{"compound": "Li4NI", "space_group": "Pbcm, #57", "method": "r²SCAN shifted to the HSE06 gap", "refractive index n (λ → ∞)": 2.01, "ε_inf": 4.06, "refractive index n (λ = 589 nm)": 2.13, "long-wavelength birefringence": 0.023, "Δn at 589 nm": 0.029, "Abbe no.": 11}
{"compound": "intermetallic Sc3Pd2Zn7", "space_group": "R-3m, #166", "method": "r2SCAN", "Sc 3d electron count per atom (filled states)": 2.0, "normalized first moment of the occupied Sc 3d projected density of states about EF [eV]": -1.63, "Pd 4d electron count per atom (filled states)": 9.5, "normalized first moment of the occupied Pd 4d projected density of states about EF [eV]": -3.18, "Zn 3d electron count per atom (filled states)": 10, "normalized first moment of the occupied Zn 3d projected density of states about EF [eV]": -7.48}
{"compound": "Cr2AlB2", "space_group": "P4/mbm", "method": "r2SCAN", "average interband ε₂ between 800 and 2500 nm": 16}
{"compound": "intermetallic Rh3Zn3Ga", "space_group": "Cmmm, #65", "method": "r2SCAN", "CIELAB lightness L*": 78, "colour parameter a*": 1, "b*": 4, "C*ab": 4}
{"compound": "AgIn3Sn2Se8 (silver indium tin selenide)", "space_group": "R3m, #160", "method": "r²SCAN+rVV10", "dNN(Ag–Se) [Å]": 2.62, "dNN(Sn–Se) [Å]": 2.71, "dNN(In–Se) [Å]": 2.73}
{"compound": "MgCoSiO4 olivine", "method": "r²SCAN+U", "energy above the hull (EAH) [meV/atom]": 0.0, "ρ [g/cm³]": 3.98}
{"compound": "intermetallic AgAu2", "space_group": "P-3m1, #164", "method": "r2SCAN", "computed Eg [eV]": 0.00}
{"compound": "Co3As", "space_group": "Cmcm", "method": "r2SCAN", "mean atomic volume [Å^3/atom]": 12.0}
{"compound": "Pt2CoGe (platinum cobalt germanide)", "space_group": "Fmmm, #69", "method": "r2SCAN", "max. atomic-sphere spin moment ms [Bohr magnetons]": 1.71}
{"compound": "intermetallic Sr3Ga4Sn4", "space_group": "Immm, #71", "method": "r2SCAN", "volume-specific absorption cross-section σ_abs/V of a small sphere in H₂O (400–700 nm) [μm²/μm³]": 14, "volume-specific absorption cross-section σ_abs/V of a small sphere in H₂O (700–1350 nm) [μm²/μm³]": 7.0}
{"compound": "tungsten tetraboride", "space_group": "P63/mmc, #194", "method": "r2SCAN", "compression modulus [GPa]": 305, "measured": "WB4 (hexagonal hP10, P63/mmc): bulk modulus 262.5 GPa (single crystal, 295 K, single-crystal X-ray diffraction under pressure to 54 GPa)"}
{"compound": "intermetallic La5NiIn2", "space_group": "Pbam, #55", "method": "r2SCAN", "imaginary part of the interband dielectric function at 0.5 eV": 81, "imaginary part of the interband dielectric function at 0.75 eV": 52, "imaginary part of the interband dielectric function at 1 eV": 36, "imaginary part of the interband dielectric function at 1.25 eV": 28, "imaginary part of the interband dielectric function at 1.5 eV": 23, "imaginary part of the interband dielectric function at 2 eV": 18}
{"compound": "intermetallic Co2Ni7", "space_group": "P-31m, #162", "method": "r2SCAN", "magnetisation μ0M [T]": 1.08, "degree of spin polarisation at the Fermi energy [%]": -73}
{"compound": "FePt2", "space_group": "I4/mmm", "method": "r2SCAN", "unsigned on-site spin magnetic moment (Fe, w/ SOC) [Bohr magnetons]": 3.33, "unsigned on-site spin magnetic moment (Pt, w/ SOC) [Bohr magnetons]": 0.32, "net spin moment with SOC [μB per formula unit]": 3.85}
{"compound": "Sc3Ir2Ga4", "space_group": "C2/m", "method": "r2SCAN", "CIELAB lightness L*": 75, "colour parameter a*": 2, "b*": 2, "C*ab": 2}
{"compound": "Ta7Ir6B8 (tantalum iridium boride)", "space_group": "P6/m, #175", "method": "r2SCAN", "reflectance (λ = 450 nm) [%]": 51, "reflectance (λ = 550 nm) [%]": 56, "reflectance (λ = 633 nm) [%]": 61, "reflectance (λ = 650 nm) [%]": 61}
{"compound": "La2MgAlN (lanthanum magnesium aluminum nitride)", "space_group": "P4/mmm, #123", "method": "r2SCAN", "unscreened intraband plasma energy [eV]": 2.32, "smallest eigenvalue of the unscreened plasma frequency tensor [eV]": 2.17, "lowest bulk plasmon energy [eV]": 10.17, "percentage of solar radiation absorbed by an opaque slab [%]": 49, "visible light transmittance of a 10 nm film [%]": 28, "bandwidth of hyperbolic dispersion [eV]": 0.00}
{"compound": "AgGa", "space_group": "P-6m2", "method": "r2SCAN", "real relative permittivity (n² − k²) at 633 nm": -30, "ε2 at 633 nm": 21}
{"compound": "La6BiAs2Se3", "space_group": "C2/m, #12", "method": "r²SCAN+rVV10", "electric field gradient (EFG) Vzz at bismuth nuclei [×10²¹ V/m²]": 3.31, "η of the EFG at Bi": 0.85, "abs(CQ) for Bi [MHz]": 33.7, "highest zero-field quadrupole resonance frequency of the Bi nuclei [MHz]": 5.28, "electric field gradient (EFG) Vzz at arsenic nuclei [×10²¹ V/m²]": 1.16, "η of the EFG at As": 0.15}
{"compound": "Pd4Cu3As (palladium copper arsenide)", "space_group": "I4/mmm, #139", "method": "r2SCAN", "average interband ε₂ between 800 and 2500 nm": 34}
{"compound": "ScAs3S6", "space_group": "P21/m, #11", "method": "r²SCAN+rVV10 shifted to the HSE06 gap", "refractive index at 589 nm in a direction 33° from the a axis": 3.23, "refractive index along the b axis at 589 nm": 4.00, "n at 589 nm along the indicatrix axis 45° from the crystallographic c axis": 4.04}
{"compound": "CaMn2O(PO4)2", "space_group": "Pnma, #62", "method": "r²SCAN+U", "dNN(P–O) [Å]": 1.53, "dNN(Mn–O) [Å]": 1.84, "dNN(Ca–O) [Å]": 2.31}
{"compound": "yttrium oxyborate", "space_group": "Cmc21, #36", "method": "r²SCAN + SOC", "hole-band spin splitting [meV]": 0.00, "conduction-band spin splitting Δc [meV]": 0.00}
{"compound": "Ba2Ir2Si2B", "space_group": "C2/m, #12", "method": "r2SCAN", "compression modulus [GPa]": 67}